{"compound": "rhombohedral BaAuZnIn", "space_group": "R3m, rhombohedral", "method": "PBEsol", "volume [Å³/atom]": 26.8}
{"compound": "La2InTe", "space_group": "P4/mmm", "method": "HSE06", "elastic constant C44 [GPa]": 14.74}
{"compound": "tetragonal CaAgPO4", "space_group": "I-4, tetragonal", "method": "AM05", "mean electronic relative permittivity": 2.776, "long-wavelength refractive index (mean over directions)": 1.666, "birefringence (extraordinary less ordinary index)": -0.018}
{"compound": "trigonal Sn2S2SeTe", "space_group": "P3m1, trigonal", "method": "r2SCAN+D3(BJ)", "remark": "without LO-TO splitting", "highest zone-center phonon frequency [cm-1]": 316}
{"compound": "hexagonal Zr4SnC2Se", "space_group": "P-6m2, hexagonal", "method": "PBEsol", "phonon-limited resistivity at 300 K [μΩ cm]": 27.5}
{"compound": "monoclinic copper germanium sulfide", "space_group": "Cc, monoclinic", "measured": "formation enthalpy = -214 kJ/mol (by electromotive force measurements)", "method": "r2SCAN", "formation energy [eV/atom]": -0.43}
{"compound": "tetragonal VAg", "space_group": "P4/nmm, tetragonal", "system": "on the lattice of TiAg", "method": "HSE06", "calculated band gap [eV]": 0.00}
{"compound": "orthorhombic Zr4RuCu", "space_group": "Cmmm, orthorhombic", "method": "HSE06", "volume [Å³/atom]": 19.1}